Formula, Space group, System, Functional, Remark, Result, experiment
BaSiN2, "Cmce, orthorhombic", -, r²SCAN, -, ΔH_f -1.4 eV per atom, -
zirconium gallium nitride (Zr4GaN2), "Cmcm, orthorhombic", (130) facet, RPBE, -, hydrogen adsorption energy calculated with the RPBE functional -1.25 eV, -
praseodymium thorium nitride (PrTh4N5), "I4/m, tetragonal", -, r²SCAN, -, volumetric mass density 10.91 g/cm^3; energy relative to competing phases 8 meV per atom; electronic DOS g(E_F) 0.39 per eV per atom, -
manganese silicide (Mn4Si7), "P-4c2, tetragonal", "(104) facet, nonmagnetic calculation", GGA-PBEsol, may be polar, surface energy σ 2.5 J/m², -
dysprosium zirconium nitride (Dy3ZrN4), "Cmmm, orthorhombic", -, r²SCAN+rVV10, -, ΔH_f -2.1 eV per atom, -
LiIrO3, R3c, -, r²SCAN, -, ΔH_f -1.3 eV per atom, -
sodium rhenium oxide (NaRe2O6), "P4/mmm, tetragonal", -, r²SCAN, -, weighted surface energy of the Wulff shape 1.097 J/m²; Wulff area ratio A_{hkl}/A_total for the dominant form 54 %; flatness of the Wulff polyhedron 1; elongation of the equilibrium crystal shape 1.08; sphericity of the Wulff shape 0.93; E_f of a 5 nm nanoparticle -1.736 eV per atom, -
Ti2Co3Pt3, Pmmm, -, r²SCAN, -, calculated band-gap energy 0.0 eV, -
scandium selenide (Sc2Se3), "Fddd, orthorhombic", "neutral point defect V(Se), in the selenium-rich limit", r²SCAN, -, defect formation energy 3.5 eV, -
ordered Cd0.75Zn0.25O, "Pmn21, orthorhombic", -, DD-RSH-CAM with spin-orbit coupling, -, calculated band-gap energy 1.9 eV, "Cd0.75Zn0.25O (alloy, Fm-3m): optical gap 2.8 eV"
zirconium nitride (Zr5N), "C2/c, monoclinic", nonmagnetic calculation, r²SCAN, -, volumetric mass density 6.46 g/cm^3; atomisation energy per atom 6.20 eV per atom; electronic DOS g(E_F) 0.652 per eV per atom, -
In3AsO7(110) surface, "C2221, orthorhombic", -, r²SCAN, -, surface energy σ 1.3 J/m², -